Simulation summary

## TiNiSi4 in R-3m, -1.5% uniaxial strain along [11-20]
r2SCAN results
density of states within about 0.2 eV of the Fermi energy: 0.323 states/eV per atom
ΔE vs. the undeformed cell: 1.863 meV atom⁻¹
uniaxial stress (+ tensile, − compressive): -2.654 GPa

## V2BC in Amm2, on the lattice of Ti2BC
PET-MAD-S 1.6 (machine-learned potential) results
remark: without LO-TO splitting
highest Γ-point phonon frequency: 634 cm⁻¹

## rhombohedral caesium hexafluorobromate (CsBrF6) in R-3m, +1.5% biaxial strain in the (11-20) plane
r2SCAN results
volume: 19 Å³/atom
lab value: unstrained CsBrF6 (R-3): volume 17.48 Å³/atom (diffraction)

## tetragonal In2Zn in I4/mcm
PBEsol results
remark: without LO-TO splitting
highest Γ-point phonon frequency: 160 cm⁻¹

## Ca3MgPSbI2 in Pm
DSH results
calculated direct gap Eg,dir: 1.799 eV

## AgCu2Al4 in Cmmm
PBEsol results
Debye temperature from elastic constants: 229.7 K

## cubic InNiTiZn in F-43m
PBEsol results
volume: 15 Å³/atom

## TiTaNb in P3m1
PBEsol results
bulk modulus B: 167 GPa

## tetragonal AlMnRu in P4/nmm
HSE06 results
volume: 12 Å³/atom

## orthorhombic As3Ga3InN in Amm2
SevenNet-0 (machine-learned potential) results
volume: 23 Å³/atom

## RbKNaBi in F-43m
MACE-MPA-0 (machine-learned potential) results
polycrystalline P-wave velocity: 2.533 km/s
transverse elastic wave velocity in the polycrystal: 1.355 km/s
Debye temperature from elastic constants: 135.2 K

## rhombohedral CaSeTe3Zn3 in R3m, at 6 GPa
AK13 results
⟨ε∞⟩: 5.880
static refractive index n(0) averaged over directions: 2.425
birefringence Δn (ne − no): -0.141

## orthorhombic Cd2PbS3 in Imm2
MS1 results
volume: 29 Å³/atom

## orthorhombic Au3Pd in Pmm2
r2SCAN results
cell parameter a: 2.878 angstrom
b: 4.769 angstrom
c lattice constant: 4.918 angstrom
mass density: 17.16 g/cm^3
average nearest-neighbour interatomic distance: 2.835 angstrom
shortest interatomic distance involving Au: 2.825 angstrom

## trigonal C2Hf3Sn2Zr in P3m1
PBEsol results
bulk modulus B: 146 GPa

## BaSr3Bi2In2S10 in Cm
r2SCAN results
electron band mass: 0.31 m₀

## cubic FeMoV2 in Fm-3m, on the lattice of V2CrFe
revTPSS results
calculated bandgap: 0.0 eV

## MgCdTe2 in R3m, -2% uniaxial strain along [0001]
r2SCAN results
calculated direct gap Eg,dir: 1.807 eV

## rhombohedral AsIn7N2P4 in R3m
PET-OMat-S (machine-learned potential) results
E_form: 0.0 eV atom⁻¹

## W3VC2Si2 in P3m1, on the lattice of W3TiC2Si2
HSE06 results
calculated bandgap: 0.0 eV

## tetragonal MoNb3Ru2 in P4/mmm
r2SCAN results
lowest q = 0 optical phonon frequency ν_opt (minus sign if imaginary): 89.10 cm⁻¹

## tetragonal MgPd3Sc2 in P4/mmm, +3.6% uniaxial strain along [110], other dimensions held
HSE06 results
remark: doubtful
density of states within about 0.2 eV of the Fermi energy: 0.431 states/eV per atom

## rhombohedral CdIn4Sb4Se in R3m
SevenNet-l3i5 (machine-learned potential) results
elastic stiffness coefficient c44: 11.19 GPa
polycrystalline Poisson's ratio ν (Hill average): 0.356
polycrystalline P-wave velocity: 3.215 km/s
transverse elastic wave velocity in the polycrystal: 1.520 km/s
Debye temperature from elastic constants: 154.9 K

## tetragonal AsInO8SbY in I-4m2
r2SCAN results
lowest q = 0 optical phonon frequency ν_opt (minus sign if imaginary): 63.65 cm⁻¹
⟨ε∞⟩: 3.764
static refractive index n(0) averaged over directions: 1.940
birefringence Δn (ne − no): 0.135

## rhombohedral CGeSi8 in R3m, +1% biaxial strain in the (10-10) plane
PET-OMat-S (machine-learned potential) results
ΔE vs. the undeformed cell: 2.167 meV atom⁻¹
mean in-plane normal stress in the tension-positive convention: 1.890 GPa

## rhombohedral CdO6SiY2 in R-3
r2SCAN results
remark: doubtful
reciprocal of the direction-averaged inverse hole effective mass: 2.154 m₀

## tetragonal AgAuHf8Rh2 in I4/mmm, -2% biaxial strain in the (110) plane
HSE06 results
calculated bandgap: 0.0 eV

## tetragonal Ga6HfZr in P4/mmm
MS2 results
volume: 17 Å³/atom

## rhombohedral CsPS2 in R-3m
MACE-MPA-0 (machine-learned potential) results
elastic stiffness coefficient c44: 24.76 GPa
polycrystalline Poisson's ratio ν (Hill average): 0.217
polycrystalline P-wave velocity: 4.356 km/s
transverse elastic wave velocity in the polycrystal: 2.620 km/s
Debye temperature from elastic constants: 294.7 K

## orthorhombic CNTi2V2 in Imm2
MACE-MPA-0 (machine-learned potential) results
volume: 12 Å³/atom

## CaZnAsCl in R-3m
rVV10 results
lowest q = 0 optical phonon frequency ν_opt (minus sign if imaginary): 37.30 cm⁻¹

## cubic BaLa3Pd in Pm-3m, on the lattice of BaSr3Pd
AM05 results
density of states within about 0.2 eV of the Fermi energy: 2.280 states/eV per atom